Q: What does r2SCAN give for Cd2WNbN4 (P-6m2) (at 2.5 GPa)?
A: The cell volume per atom is 11.6 Å3/atom.

Task: estimate the r2SCAN result for hexagonal Fe₂Ni₇ (P6̄2m).
Answer: cell volume per atom 10.9 Å3/atom

Task: estimate the PBEsol result for rhombohedral Sc₄RhCu₂In (R3̄m).
Answer: cell volume per atom 17.8 Å3/atom

Task: estimate the PET-MAD-S 1.6+D3(BJ) (machine-learned potential) result for triclinic C₂₈H₁₄I₂N₄ (P1̄) (remark: doubtful: it relaxed to a cell whose proportions differ from the given one's by over 8%).
Answer: cell volume per atom 11.5 Å3/atom

As measured, Al2Cu (I4/mcm) has a volume of 14.96 Å³/atom (diffraction).
Task: estimate the EAM (force field) result for Al2Cu (I4/mmm).
Answer: cell volume per atom 13.4 Å3/atom

Task: estimate the BEEF-vdW result for trigonal Sc₂H₂IBr₃ (P3m1).
Answer: cell volume per atom 22.2 Å3/atom

Task: estimate the PBEsol result for cubic MnIrCoGe (F4̄3m).
Answer: cell volume per atom 12.7 Å3/atom

Task: estimate the PBEsol result for tetragonal HfPd₂In (P4/mmm) (+0.75% uniaxial strain parallel to [100]).
Answer: cell volume per atom 17.7 Å3/atom